According to r2SCAN meta-GGA, a Se-on-O substitution (Se_O) (2-fold site) in sanmartinite (ZnWO4) (site fraction 1/16) has a substitution energy of 4.16 eV.

According to r²SCAN+rVV10, ordered HfS1.5Se0.5 (space group P2_1/m, #11) has a hole conductivity effective mass (directional harmonic mean) of 0.332 m_e.

According to HISS, the (100) surface plane of YPd2Zn4 (space group P4_2/mnm, #136) (11.0 Å thick) has a work function of 4.06 eV.

At the GGA-PBEsol level, the (110) surface of BaVS3 (space group C2221) (22.9 Å film) shows a γ_surf of 0.33 J m⁻².

According to HSE06 hybrid DFT, the (11-20) surface plane of Hf2ZrVN4 (space group R3m, #160) (6.3 Å thick) has a work function of 3.21 eV.

At the rev-vdW-DF2 level, CaSc2Pt3 (space group P4/mmm, #123) shows a DOS within ~0.2 eV of EF of 0.552 states/eV per atom.

According to GGA-PBEsol, a neutral O monovacancy (V_O) (6-fold site) in Ca6InO8 (space group Fm-3m, #225) (supercell size: 30 atoms, reference: pure elements) has a defect formation enthalpy ΔHf of 2.82 eV.

According to HSE06 hybrid DFT, a La-on-Zr substitution (La_Zr) in ZrGe2O6 (space group C2/c, #15) (site fraction 1/4) has a calculated largest energy gap near the Fermi level of 5.004 eV, a calculated E_gap (HOMO-LUMO) of 0.416 eV, a M_tot per cell of 1 Bohr magnetons and a highest spin magnetic moment among all atomic sites of 0.346 Bohr magnetons.

At the HSE06 hybrid DFT level, the (11-20) surface plane of YHfN2 (space group R-3m, #166) (6.5 Å thick) shows a DOS within ~0.2 eV of EF of 0.448 states/eV per atom.

According to SG4, a Ta-on-Ti substitution (Ta_Ti) in TiIrGe (space group P6_3/mmc, #194) (site fraction 1/12) (remark: doubtful: it includes the strain energy of another functional's geometry) has a substitution energy of 0.88 eV.

According to HSE06 hybrid DFT, the (110) surface plane of NbPt2 (space group Immm, #71) (4.6 Å thick) has a DOS within ~0.2 eV of EF of 0.428 states/eV per atom.

At the HSE06 hybrid DFT level, a Ge-on-In substitution (Ge_In) (site 1 of 2) in bixbyite In2O3 (site fraction 1/16) (remark: doubtful: it includes the strain energy of another functional's geometry) shows a substitution energy of 1.08 eV.

At the WC level, Cu2CdSnSe4 (space group Fmm2) shows a calculated band gap of 0.00 eV. As measured, Cu2CdSnSe4 (I-42m) has a band gap of 0.96 eV.

According to GGA-PBEsol, a neutral S monovacancy (V_S) (site 1 of 3) in a sheet of Bi5SbS3Te6 (supercell of 30 atoms) (remark: doubtful) has an ionization potential (IP) of 4.72 eV.

At the GGA-PBEsol level, the (010) surface plane of Zr3Ti2TaN6 (space group C2/m, #12) (4.7 Å thick) shows a work function of 3.15 eV.

At the MS0 level, Al4SeS3Te2 (space group Cm, #8) shows a hole conductivity effective mass (directional harmonic mean) of 1.861 m_e and a ΔH_mix relative to Al2Se2Te (I41md) and Al2S2Te (I41md) of 1.418 meV per atom.